DFT results

zinc-blende InP (F-43m), -3% uniaxial strain along [001] by GGA-PBE -> cell volume per atom 26.2 Å^3/atom; vs experiment: unstrained InP (F-43m): volume = 25.27 Å³/atom (diffraction)
tetragonal Zn₄SeTe₃ (P4̄m2, No. 115) by Stillinger-Weber (force field) -> cell volume per atom 26.9 Å^3/atom
BInN2 (I-42d) by r2SCAN meta-GGA -> cell volume per atom 9.6 Å^3/atom
tetragonal TiMoSi (I4₁md, No. 109) by r2SCAN meta-GGA -> cell volume per atom 16.2 Å^3/atom
NiB (Cmcm), at 6 GPa by PET-OMat-S (machine-learned potential) -> cell volume per atom 7.8 Å^3/atom; vs experiment: NiB (Cmcm) at ambient pressure: volume = 8.02 Å³/atom (diffraction)
zinc-blende GaP (F-43m) by GGA-PBE -> cell volume per atom 21.0 Å^3/atom; vs experiment: volume = 20.24 Å³/atom (diffraction)
tetragonal GeSiC₂ (P4̄m2, No. 115) by GGA-PBE -> cell volume per atom 11.3 Å^3/atom
hexagonal CdTe (P6₃/mmc, No. 194) by GGA-PBE -> cell volume per atom 29.1 Å^3/atom; vs experiment: CdTe (F-43m): volume = 34.01 Å³/atom (diffraction)
tetragonal TaRuRhAl (P4mm, No. 99) by PET-OMat-S (machine-learned potential) -> cell volume per atom 14.8 Å^3/atom
B2 ScAg (Pm3̄m, No. 221) by PET-MAD-S 1.6 (machine-learned potential) -> cell volume per atom 20.0 Å^3/atom; vs experiment: volume = 19.86 Å³/atom (diffraction)
hexagonal Nb₂WCN₂ (P6̄m2, No. 187) by r2SCAN meta-GGA -> cell volume per atom 10.8 Å^3/atom
vacancy-ordered double perovskite Cs₂TeI₆, 2 GPa by MACE-MPA-0 (machine-learned potential) -> cell volume per atom 42.6 Å^3/atom
cubic InB₃N₄ (P4̄3m, No. 215), under biaxial strain of +1.5% in the (001) plane by GFN1-xTB (tight binding) -> cell volume per atom 8.3 Å^3/atom
hcp Li by r2SCAN meta-GGA -> cell volume per atom 21.0 Å^3/atom; vs experiment: volume = 21.34 Å³/atom (78 K, diffraction)
wurtzite ZnS (P63mc), +1% biaxial strain in the (0001) plane by revPBE+D3(BJ) -> cell volume per atom 20.0 Å^3/atom; vs experiment: unstrained ZnS (P63mc): volume = 19.81 Å³/atom (diffraction)
diamond (C) by LCBOP (force field) -> cell volume per atom 5.7 Å^3/atom; vs experiment: volume = 5.67 Å³/atom (293 K, diffraction)
tetragonal B₂AsSb (P4̄m2, No. 115) by GGA-PBEsol -> cell volume per atom 15.6 Å^3/atom
Au by EAM (force field) -> cell volume per atom 17.9 Å^3/atom; vs experiment: volume = 16.88 Å³/atom (293 K, diffraction)
cubic WSi (Pm3̄m, No. 221) by DFT-LDA -> cell volume per atom 13.7 Å^3/atom
TiNbGe (P3m1) by GGA-PBEsol -> cell volume per atom 17.0 Å^3/atom
B1 ScSe, -0.75% uniaxial strain parallel to [110] by r2SCAN meta-GGA -> cell volume per atom 20.3 Å^3/atom; vs experiment: unstrained ScSe (Fm-3m): volume = 20.09 Å³/atom (diffraction)
trigonal Mg₃Sb₂ by MACE-MPA-0 (machine-learned potential) -> cell volume per atom 27.0 Å^3/atom; vs experiment: volume = 26.18 Å³/atom (diffraction)
beta-cristobalite SiO2 (I-42d), +1.5% biaxial strain in the (001) plane by r2SCAN meta-GGA -> cell volume per atom 15.4 Å^3/atom; vs experiment: unstrained SiO2 (P3221): volume = 12.56 Å³/atom (diffraction)
In2PN (P-4m2) by GGA-PBEsol -> cell volume per atom 19.9 Å^3/atom